First-principles data

formula & space group & theory & average volume per atom [A^3/atom] & measured \\
\hline
K$_2$LiCuF$_6$ & Fm$\bar{3}$m & DFT-r2SCAN & 12.3 & - \\
Na$_3$Hg & Fm$\bar{3}$m & DFT-PBE & 29.1 & - \\
LaBe$_2$H$_7$ & P2$_1$ & DFT-PBEsol & 9.5 & - \\
La$_2$MgZn & Fm$\bar{3}$m & DFT-r2SCAN & 28.7 & - \\
Mo$_5$GeB$_2$H & I4/mcm & DFT-r2SCAN & 11.7 & - \\
Ca2AuSb & Pnma & r2SCAN+rVV10 & 27.8 & - \\
Li$_2$MnTl & Fm$\bar{3}$m & DFT-r2SCAN & 16.9 & - \\
Fe2GeO5 & I41/amd & DFT-r2SCAN & 12.0 & - \\
CaGeIrO5 & C2/c & DFT-r2SCAN & 12.1 & - \\
Ti$_2$Zn & P6$_3$/mmc & DFT-PBEsol & 15.5 & - \\
tungsten diselenide & P3m1 & DFT-PBE & 24.9 & WSe2 (P63/mmc): volume 20.26 Å³/atom (diffraction) \\
LiFe2F6 & C2 & r2SCAN+U & 11.4 & LiFe2F6 (P42nm): volume 11.34 Å³/atom (diffraction) \\
La$_2$Cu$_3$Si & P6/mmm & DFT-r2SCAN & 21.2 & - \\
Ni$_3$MnFe$_2$O$_8$ & R3m & DFT-r2SCAN & 10.0 & - \\
NaLa(CO3)2 & Pmc21 & DFT-PBE & 12.4 & - \\
barium cyanamide & R$\bar{3}$m & DFT-PBE & 20.7 & - \\
trigonal Au3IrI6 & P312 & r2SCAN+D4 & 32.8 & - \\
K3CoS3 & C2/m & DFT-PBE & 28.4 & - \\
Sr$_4$Cr$_5$O$_9$ & Cmmm & r2SCAN+rVV10 & 13.3 & - \\
La$_2$Ni$_{12}$Zn$_5$ & R32 & DFT-r2SCAN & 13.4 & - \\
iron orthotitanate & C2/c & r2SCAN+U & 11.2 & Fe2TiO4 (Fd-3m): volume 11.14 Å³/atom (diffraction) \\
Rh$_9$Sb$_{10}$ & C2/m & DFT-PBE & 20.3 & - \\
Na$_4$Ag$_6$Hg$_2$S$_7$ & Fmm2 & DFT-r2SCAN & 21.8 & - \\
BaPbSb2 & P4/mmm & optB86b-vdW & 31.5 & - \\